Computed values

C6H3N3O2S (P21/c) | r²SCAN+rVV10 | atomic volume: 10.8 Å^3/atom; vs experimental value: volume 11.31 Å³/atom (150 K, diffraction)
Y3Al3Si2 (Cmcm) | DFT-r2SCAN | atomic volume: 21.6 Å^3/atom